DFT results

Compound; Space group; Case; experimental value; Functional; Remark; Result
Mg2ZnO3; I4/mmm; +2.25% biaxial strain parallel to (001); -; DFT (PBEsol); -; "hole mass (harmonic mean over directions) 0.891 m_e; shear modulus (Hill average) 94.94 GPa; Young's modulus (Hill average) 234.4 GPa; elastic constant C11 261.9 GPa; elastic constant C12 39.27 GPa"
B1 strontium monosulfide; -; +1.2% biaxial strain parallel to (001); -; PW91; -; hole mass (harmonic mean over directions) 0.526 m_e
Na4Mg3ZnAs4; I-42m; -; -; DFT (LDA); doubtful; hole mass (harmonic mean over directions) 0.220 m_e
hexagonal trilithium antimonide; P6_3/mmc; -; -; PBE+D3(BJ); -; hole mass (harmonic mean over directions) 0.464 m_e
hexagonal trisodium antimonide; -; -1% biaxial strain parallel to (0001); -; DFT (r2SCAN); -; "hole mass (harmonic mean over directions) 0.361 m_e; energy relative to the unstrained cell 1.150 meV/atom; mean in-plane stress, positive in tension -0.623 GPa"
BeHgS2; R3m; ε_[0001] = +3.6%, uniaxial; -; DFT (PBEsol); -; "hole mass (harmonic mean over directions) 0.239 m_e; shear modulus (Hill average) 30.71 GPa; Young's modulus (Hill average) 79.64 GPa; elastic constant C11 95.65 GPa; elastic constant C12 38.26 GPa"
BAl2P2As; I-4m2; -; -; DFT (PBEsol); -; "hole mass (harmonic mean over directions) 0.288 m_e; shear modulus (Hill average) 53.26 GPa; Young's modulus (Hill average) 135.2 GPa; elastic constant C11 176.4 GPa; elastic constant C12 36.04 GPa"
zinc monosulfide; F-43m; in the ZnSe lattice; unstrained ZnS (zincblende, F-43m): hole mass 0.59 m_e (300 K); GLLB-SC; -; hole mass (harmonic mean over directions) 0.400 m_e
InB2N3; P3m1; -; -; DFT (PBEsol); -; "hole mass (harmonic mean over directions) 0.511 m_e; shear modulus (Hill average) 108.1 GPa; Young's modulus (Hill average) 280.4 GPa; elastic constant C11 327.4 GPa; elastic constant C12 168.2 GPa"
MgZnSe2; R3m; -; -; DFT (PBE); -; hole mass (harmonic mean over directions) 0.323 m_e
ZnSiN2; R3m; -; -; revPBE+D3(BJ); -; "hole mass (harmonic mean over directions) 0.617 m_e; shear modulus (Hill average) 92.95 GPa; Young's modulus (Hill average) 239.7 GPa; elastic constant C11 341.9 GPa; elastic constant C12 123.3 GPa"
zinc-blende cadmium(II) selenide; -; +0.5% biaxial strain parallel to (001); unstrained CdSe (P63mc): hole mass 0.6 m_e; RPBE; -; "hole mass (harmonic mean over directions) 0.166 m_e; energy relative to the unstrained cell 0.117 meV/atom; mean in-plane stress, positive in tension 0.201 GPa"
ScInN2; P-4m2; -1% biaxial strain in the (001) plane; -; DFT (PBEsol); -; "hole mass (harmonic mean over directions) 1.063 m_e; shear modulus (Hill average) 42.86 GPa; Young's modulus (Hill average) 117.1 GPa; elastic constant C11 238.1 GPa; elastic constant C12 75.61 GPa"
K2PdC2; P-3m1; -; -; AM05; doubtful; hole mass (harmonic mean over directions) 0.733 m_e
ZrNiGe half-Heusler; -; -; -; DFT (PBEsol); -; "hole mass (harmonic mean over directions) 0.598 m_e; shear modulus (Hill average) 86.34 GPa; Young's modulus (Hill average) 217.8 GPa; elastic constant C11 268.9 GPa; elastic constant C12 93.77 GPa"
TiSnC2; P-4m2; -; -; DFT (PBE); -; hole mass (harmonic mean over directions) 0.629 m_e
TiOS; P2_13; -; -; mBJ; -; hole mass (harmonic mean over directions) 0.699 m_e
indium monophosphide; -; external pressure of 8 GPa; "InP (F-43m) at ambient pressure: hole mass 0.6 m_e (300 K), C11 101.1 GPa (298 K), C12 56.1 GPa; InP (zincblende, F-43m) at ambient pressure: shear modulus 36.5 GPa (isotropic polycrystal average), Young's modulus 93.8 GPa (isotropic polycrystal average)"; DFT (PBEsol); -; "hole mass (harmonic mean over directions) 0.168 m_e; shear modulus (Hill average) 30.28 GPa; Young's modulus (Hill average) 82.64 GPa; elastic constant C11 126.0 GPa; elastic constant C12 89.49 GPa"
In2AlN3; P3m1; in the Ga2AlN3 lattice; -; DFT (PBEsol); -; hole mass (harmonic mean over directions) 0.336 m_e
zirconium(IV) oxide; P4_2/nmc; ε_[110] = +3%, uniaxial; -; DFT (LDA); doubtful; hole mass (harmonic mean over directions) 1.326 m_e
Sr2ZnN2; I4/mmm; -; -; DFT (PBEsol); doubtful; hole mass (harmonic mean over directions) 0.740 m_e
PbFCl-type BaFI; -; -; -; GLLB-SC; doubtful; hole mass (harmonic mean over directions) 1.017 m_e
chalcopyrite-type LiPN2; -; uniaxial ε_[100] = +2%, ε_⊥ = 0; -; AM05; doubtful; hole mass (harmonic mean over directions) 1.214 m_e
Mg3S2Se; I-4m2; -; -; mBJ; doubtful; hole mass (harmonic mean over directions) 1.242 m_e